Computed values

We ran HSE06 on fergusonite lanthanum orthoniobate [C2/c, #15] (+2.25% shear deformation between [100] and [010]) and found that its computed band gap is 5.47 eV. As measured, LaNbO4 (C2/c) has an optical gap of 4.35 eV (from a fit that allows for excitons, at an unstated temperature, by diffuse reflectance, on a powder).

When La2AsBr2 [P-3m1] (with the lattice vectors of La2PBr2) is calculated with r2SCAN+D3(BJ), the computed band gap is 0.00 eV.

We ran SevenNet-0 (machine-learned potential) on argyrodite-type Li$_{6}$PSe$_{5}$Cl (remark: without LO-TO splitting) and found that its highest zone-center phonon is 421 cm⁻¹.

When Pb$_{2}$In$_{4}$RhLa$_{2}$ [I4/mmm, #139] is calculated with HSE06, the density of states within about 0.2 eV of the Fermi level is 0.308 states/eV per atom.

When SnPt$_{2}$Pu$_{2}$ [P4/mbm, #127] is calculated with HSE06, the magnetic moment is 2.07 μB per atom.

When Ga$_{8}$LaSr [C2/m, #12] (biaxially strained by +1.5% in the (001) plane, cell otherwise fixed) is calculated with r2SCAN, the mean distance to the nearest neighbour is 2.737 Å, the shortest distance from Ga to its first shell of neighbours is 2.521 Å and the longest distance from Ga to its first shell of neighbours is 2.648 Å.

We ran PBEsol on NiZr4N5 [I4/m] and found that its lowest optical phonon at the zone centre (negative if imaginary) is -115.4 cm⁻¹.

When TiTlSe$_{2}$ [C2/c, #15] is calculated with r2SCAN, the formation energy is -0.96 eV per atom.